compound  symmetry  system  lab value  method  remark  result
HfPd2Cu  P4/mmm  -  -  hybrid DFT (HSE06)  doubtful: it includes the strain energy of another functional's geometry  E_f -0.70 eV/atom
Hf2Ni2Zn3  C2/m  (100) surface plane, thickness t = 8.2 Å  -  hybrid DFT (HSE06)  -  work function 3.71 eV
LaY3As4  Cmmm  V_Y^0 center (site 1 of 2), calculated in a cell of 48 atoms  -  DFT-PBEsol  -  density of states within about 0.4 eV of the Fermi energy 0.239 states/eV per atom
Zr5NiZn4  P4/mmm  -  -  DFT-PBEsol  -  density of states within about 0.2 eV of the Fermi energy 0.758 states/eV per atom
FrCuO  Cmcm  (100) surface plane, thickness t = 9.1 Å  -  DFT (r2SCAN)  -  ionization potential 2.28 eV
La2Pd2Zn  C2/m  -  -  PBEsol+DMFT  -  computed energy gap 0.00 eV
Co2B2O5  P-1  Fe_Co center (site 2 of 2), 1 of 8 replaced  -  DFT-PBEsol  -  cell spin magnetic moment 25 Bohr magnetons; largest atomic spin magnetic moment 3.612 Bohr magnetons
Sc2Sb  -  (101) thin film, film thickness ~7 Å  -  DFT (r2SCAN)  -  work function 2.50 eV
CaHgSn  P63mc  -  -  DFT-PBEsol  -  E_f -0.62 eV/atom
Ga3NPSb  Cm  -  -  GAM  -  density of states within about 0.2 eV of the Fermi energy 0.112 states/eV per atom
AgMnTiS4  Imma  Cu_Ag center, 1 of 4 replaced  -  hybrid DFT (HSE06)  doubtful: it includes the strain energy of another functional's geometry  substitutional energy -0.47 eV
HfS3  P21/m  Rh_Hf center, 1 of 8 replaced  undoped HfS3 (ZrSe3 type, P21/m): optical gap = 2.8 eV (optical absorption)  HSE06+D3(BJ)  -  computed widest band gap in the vicinity of the Fermi level 1.333 eV; computed gap between the highest occupied and lowest unoccupied levels 0.028 eV; cell spin magnetic moment 1 Bohr magnetons; largest atomic spin magnetic moment 0.140 Bohr magnetons
ScGe2  C2/c  neutral Ge vacancy (site 2 of 3), 48-atom cell  -  DFT-PBEsol  -  density of states within about 0.4 eV of the Fermi energy 0.433 states/eV per atom
BeZnTe2  -  (010) thin film, ~8 Å thick ({11-20} of the parent hexagonal lattice), outermost Te replaced by S  -  rev-vdW-DF2  -  ionization potential 5.78 eV
Ca5Mg4Y  P4/mmm  Ca_Mg^0 center (site 1 of 2), calculated in a cell of 40 atoms  -  DFT (r2SCAN)  -  mean outward NN displacement Δr around the defect 0.157 angstrom; maximum host-atom displacement 0.219 angstrom
IrNi5Zn6  Cmmm  (010) surface plane, thickness t = 12.2 Å  -  DFT (r2SCAN)  -  average distance from each atom to its closest neighbor 2.454 angstrom; slab thickness between the outermost nuclei 10.53 angstrom; min. internuclear distance 2.414 angstrom
Sr2Pd4CuGe3  P-4m2  Ge_Pd^0 center (site 3 of 3), 30-atom supercell, elemental reference states  -  DFT (r2SCAN)  -  defect formation enthalpy ΔHf 0.39 eV
Cd2HgS3  Imm2  -  -  DFT-PBEsol  -  V/N 25.0 Å3/atom
HfTi2N  Cmmm  Pb_Ti center, 1 of 18 replaced  -  WC  doubtful: it includes the strain energy of another functional's geometry  substitutional energy 3.33 eV
zincblende InSb  F-43m  -  volume = 33.85 Å³/atom (diffraction)  GAM  -  V/N 38.5 Å3/atom
LiRaAgAs2  I-4m2  -  -  r2SCAN+SOC  -  E_f -0.76 eV/atom
KNaHg2Br6  R-3  neutral Hg vacancy, 40-atom cell  -  DFT (LDA)  -  cell spin magnetic moment 1.95 Bohr magnetons; largest atomic spin magnetic moment 0.100 Bohr magnetons
Hf4Ni4Si5Ge3  Cm  -  -  hybrid DFT (HSE06)  -  computed energy gap 0.00 eV
alpha-V2O5  Pmmn  (100) surface plane, thickness t = 8.8 Å  -  r2SCAN+D3(BJ)-ATM  doubtful: the cell isn't fully relaxed  surface energy σ 0.88 J m⁻²